Calculated properties

According to LDA, a sheet of PtS2 (P-3m1, No. 164) (1 ML) has a calculated E_gap of 1.76 eV. Experiment gives PtS2 (P-3m1) an optical gap of 1.6 eV (nanostructure, 1 layer).
At the vdW-DF-C09 level, CoNiSi4 (R-3m, No. 166) shows a calculated E_gap of 0.00 eV.
At the HSE06 level, CdCl2 (R-3m) shows a calculated E_gap of 4.90 eV. In experiments on it, the band gap is 6.4 eV (single crystal, near-normal-incidence reflectance).
At the PBE level, a BiVN2F2(010) slab (Cmmm, No. 65) (7.5 Å thick film) shows a calculated E_gap of 0.00 eV.